DFT results

PdPt3 (Pm-3m)
functional: DFT-PBE
cell volume per atom: 15.5 Å3/atom

WC (F-43m)
functional: DFT-PBEsol
bulk modulus: 280 GPa
experiment: WC (WC type, P-6m2): bulk modulus 384 GPa

Ir2FeSn (Fm-3m)
functional: DFT-PBEsol
formation energy: 0.08 eV/atom

InS (P63/mmc), started as wurtzite
functional: PBE+D3(BJ)
formation energy: -0.40 eV/atom
experiment: InS (Pnnm): formation enthalpy -33.6 kcal/mol (298 K, combustion calorimetry)

CrMoN2 (P-3m1), P-3m1 order with 62% unlike pairs
functional: DFT (LDA)
remark: doubtful
magnetic moment: 0.00 μB/atom

rutile-type FeF2, constrained to the MnF2 lattice
functional: DFT-PBE
maximum site-projected spin moment: 3.616 μB
experiment: unstrained FeF2 (rutile, P42/mnm): ordered moment 3.93 μB (single crystal, for Fe, high-energy nonresonant magnetic x-ray diffraction)

ordered HgS0.5Te0.5 (R3m)
functional: DFT (LDA)
cell volume per atom: 29.0 Å3/atom

LuNbO4 (P2/c), (001) in-plane biaxial strain of -0.75%
functional: MACE-MPA-0+D3(BJ) (machine-learned potential)
total energy per atom referenced to zero strain: 1.183 meV per atom
mean biaxial stress (tension positive): -2.191 GPa

HfTi4V2N7 (R3m), (0001) in-plane biaxial strain of -2.25%
functional: GFN1-xTB (tight binding)
remark: doubtful: it relaxed to a cell whose proportions differ from the given one's by over 8%
total energy per atom referenced to zero strain: 14.27 meV per atom
mean biaxial stress (tension positive): -12.48 GPa

Sr2TiNbO6 (P4/mmm)
functional: TPSS
remark: doubtful: it includes the strain energy of another functional's geometry
formation energy: -3.08 eV/atom

WN (C2/m)
functional: DFT-PBEsol
cell volume per atom: 10.7 Å3/atom
experiment: WN (P-6m2): volume 10.23 Å³/atom (diffraction)

MgZnTe2 (P3m1)
functional: HSE06@PBE
calculated bandgap: 2.14 eV

Mn6SiGeC2 (P4/mmm)
functional: DFT-PBE
electronic DOS in a window of about ±0.2 eV centered on the Fermi energy: 0.651 states/eV per atom
electron spin polarization in an energy window around E_F: -36.20 %
maximum site-projected spin moment: 0.986 μB

NiO (R-3m)
functional: RPBE
magnetic moment: 0.00 μB/atom

GeSi5 (Pmma), [010] axis strained uniaxially by -0.8%
functional: Tersoff (force field)
cell volume per atom: 20.4 Å3/atom

SnSiO4 (Cmmm), on the lattice of GeSiO4
functional: DFT-PBEsol
mean nearest-neighbor separation: 1.755 angstrom
⟨d⟩ from the Sn site to its 6 NNs: 1.949 angstrom